Crystal & Symmetry & System & Method & Result & observed \\
\hline
aragonite-type BLaO$_{3}$ & - & at 6 GPa & PBEsol & lattice parameter a 5.607 Å; b-axis length 5.031 Å; c-axis lattice parameter 8.161 Å; mass density 5.705 g/cm3; mean nearest-neighbor separation 1.577 Å; d$_{min}$(B–first shell) 1.369 Å & BLaO3 (Pnma): a = 5.88, b = 5.13, c = 8.3 Å (diffraction, on the paper's own axes); BLaO3 (high-temperature monoclinic, P21/m) at ambient pressure: density 5.06 g/cm³ (directly measured density) \\
CdF$_{4}$Sn & R$\bar{3}$m & - & PBE & single-crystal elastic constant C13 69.69 GPa; single-crystal elastic constant C33 115.6 GPa; single-crystal elastic constant C44 31.34 GPa; VRH Poisson's ratio 0.383; isotropic aggregate V$_{P}$ 4.408 km s⁻¹; aggregate shear-wave velocity V$_{S}$ 1.918 km s⁻¹ & - \\
LaTaO2Te2 & R-3m & - & PBEsol & density of states within about 0.2 eV of the Fermi energy 0.617 states/eV per atom & - \\
N$_{2}$TaTi & P$\bar{6}$ & - & PET-OMat-S (machine-learned potential) & incompressibility 257 GPa & - \\
NbCoAl & Amm2 & -1% uniaxial strain along [010] & PBE & density of states within about 0.4 eV of the Fermi energy 0.941 states/eV per atom & - \\
cubic BiK$_{3}$ & Fm$\bar{3}$m & +2% uniaxial strain along [110], other dimensions held & PBE0 & calculated minimum direct energy gap 1.291 eV & - \\
CoNiPd & P3m1 & -3% biaxial strain in the (11-20) plane & PBE & magnetization M 0.92 μB/atom & - \\
AsMnRh & P$\bar{6}$2m & - & r²SCAN & magnetization M 1.28 μB/atom & - \\